Compound  Symmetry  System  experiment  Theory  Resistivity at 300 K [μΩ cm]
ScHf2B6  P6/mmm  -  -  DFT-PBEsol  6
CuAlSn  F-43m  -  -  DFT-PBEsol  8
TaTiN2  P321  fixed TaMoN2 cell  -  DFT-r2SCAN  49
Ti3GaAl2  Cmmm  -  -  DFT-PBEsol  19
La2Al3Ge  Pmm2  -  -  DFT-r2SCAN  42
TiP-type ZrAs  P63/mmc  sheared by +5.4% between the [11-20] and [0001] axes  unstrained ZrAs (P63/mmc): resistivity 393 μΩ cm (powder, 300 K, four-lead)  DFT-PBEsol  34
WAl5  R-3c  -  -  DFT-PBEsol  18
MoAlB4  Immm  -  -  DFT-r2SCAN  26
BaZn2Al2  P4/mmm  -  -  DFT-r2SCAN  24
SrCaCdGa  F-43m  -  -  DFT-r2SCAN  34
TaZn2Sb  I-4m2  -  -  DFT-r2SCAN  29
bcc K  -  ε_biax = +1% in the (001) plane  unstrained K (Im-3m): resistivity 7.14 μΩ cm (298 K)  DFT-r2SCAN  4